Computed values

At the r²SCAN+rVV10 level, pyrochlore erbium titanate shows a volume of 11.4 Å³/atom.

According to B3LYP, In8TiSi7O28 (space group Cm) (no spin) has a volume of 12.5 Å³/atom.

At the r2SCAN meta-GGA level, Hf2MoIn (space group P4/mmm) shows a volume of 20.0 Å³/atom.

According to r2SCAN meta-GGA, InNi2SbO6 (space group R3) has a volume of 11.0 Å³/atom.

At the r2SCAN meta-GGA level, Ga2Au2ZrCa (space group P-6m2) shows a volume of 20.2 Å³/atom.

In the lab, CoSbS (Pmn21) shows a volume of 17.15 Å³/atom (diffraction). According to r²SCAN+rVV10, cobalt antimony sulfide (space group Pca2_1) (non-spin-polarized) has a volume of 16.4 Å³/atom.

At the r2SCAN meta-GGA level, ZrGaGe (space group I41/amd) shows a volume of 18.2 Å³/atom.

According to r²SCAN+D4, silicon monotelluride (space group Pnma) has a volume of 26.9 Å³/atom.

At the r²SCAN+rVV10 level, TaCd8Hg7Se8S8 (space group P1) shows a volume of 27.1 Å³/atom.

At the r2SCAN meta-GGA level, double perovskite neodymium magnesium titanate shows a volume of 11.9 Å³/atom.

According to r²SCAN+rVV10, AgCsTe (space group Pmma) has a volume of 39.5 Å³/atom.

According to HSE06+D3, AgIn3As2Se2 (space group P-4m2) has a volume of 27.1 Å³/atom.